When Sc3Au2Zn3 (P-62m) is calculated with HSE12s, the calculated band gap is 0.00 eV.

When Cu5Sb (C2/m) is calculated with mTASK, the calculated band gap is 0.00 eV.

We ran HSE06 hybrid DFT on Ba3In2O5Se (P4/mmm) and found that its calculated band gap is 1.48 eV.

When CdCl2-type NiO2 is calculated with LDA+U, the calculated band gap is 1.26 eV.

We ran HSE06 hybrid DFT on PtAg8 (I4/mmm) and found that its calculated band gap is 0.00 eV.

We ran PBE0 on Ba4N2HCl (R-3m) and found that its calculated band gap is 2.70 eV.

We ran HSE06 hybrid DFT on PbHgTe2 (Pmn21) (at 1 GPa) and found that its calculated band gap is 0.56 eV.

When CsLiWO4 (I-4) is calculated with HSE06 hybrid DFT, the calculated band gap is 6.23 eV.

We ran TPSS on ZrMo2SiC4 (P3m1) (+1% biaxial strain in the (10-10) plane, other dimensions held) and found that its calculated band gap is 0.00 eV.

When ScSCl (P-6m2) is calculated with optPBE-vdW, the calculated band gap is 1.38 eV.

We ran r2SCAN+rVV10 on MgZnO2 (R-3m) and found that its calculated band gap is 3.32 eV. In the lab, Mg0.5Zn0.5O (alloy) shows a band gap of 4.5 eV (film).

When Mg3CdO4 (P-6m2) (on the lattice of Mg3ZnO4) is calculated with BEEF-vdW, the calculated band gap is 1.91 eV.

When TaIrGe (F-43m) (+2.4% biaxial strain in the (110) plane, other dimensions held) is calculated with HSE06 hybrid DFT, the calculated band gap is 1.59 eV. In the lab, unstrained TaIrGe (cubic half-Heusler (LiAlSi-type), F-43m) shows a band gap of 1.64 eV (ceramic, 300 K, UV-vis diffuse reflectance).

When La2SH4 (R-3m) (on the lattice of Ac2SH4) is calculated with HSE06 hybrid DFT, the calculated band gap is 2.82 eV.

We ran GGA-PBEsol on SrCa4O5 (C2/m) (+1.6% biaxial strain in the (001) plane, other dimensions held) and found that its calculated band gap is 3.41 eV.

We ran HSE06 hybrid DFT on FeNiP (P-62m) (+5.4% shear strain between [11-20] and [0001]) and found that its calculated band gap is 0.00 eV.

When Y2Ni2CSi2 (C2/m) (at 1.5 GPa) is calculated with HISS, the calculated band gap is 0.00 eV.

We ran HSE06+D3 on HfSnSSe3 (P3m1) (at 1 GPa) (remark: doubtful: two programs disagree under rev-vdW-DF2) and found that its calculated band gap is 0.93 eV.

We ran DFT-LDA on Ge3Te4 (R-3m) (on the lattice of Sn3Te4) and found that its calculated band gap is 0.00 eV.

We ran vdW-DF3-opt2 on TiGeN2O (Cc) and found that its calculated band gap is 2.59 eV.

We ran DD-PBE0 on α-Al4SiC4 (-1.5% biaxial strain in the (0001) plane) and found that its calculated band gap is 1.92 eV. When unstrained Al4SiC4 (hexagonal wurtzite-type Al4SiC4, P63mc) is measured, the band gap is 2.5 eV (phase modulated spectroscopic ellipsometry).

When Hg4S3Se (Pmn2_1) is calculated with HISS+SOC, the calculated band gap is 0.70 eV.

When Sn4SSe3 (R-3m) (-3.6% uniaxial strain along [1-100]) is calculated with LC-ωPBE+SOC (remark: doubtful: the cells may be in different spin or electronic states, so their differences needn't come from the stated change), the calculated band gap is 0.43 eV. As measured, unstrained Sn4SSe3 (alloy, Pnma) has a band gap of 0.94 eV (300 K).

We ran HSE12 on RbPBr6 (C2/m) and found that its calculated band gap is 1.97 eV.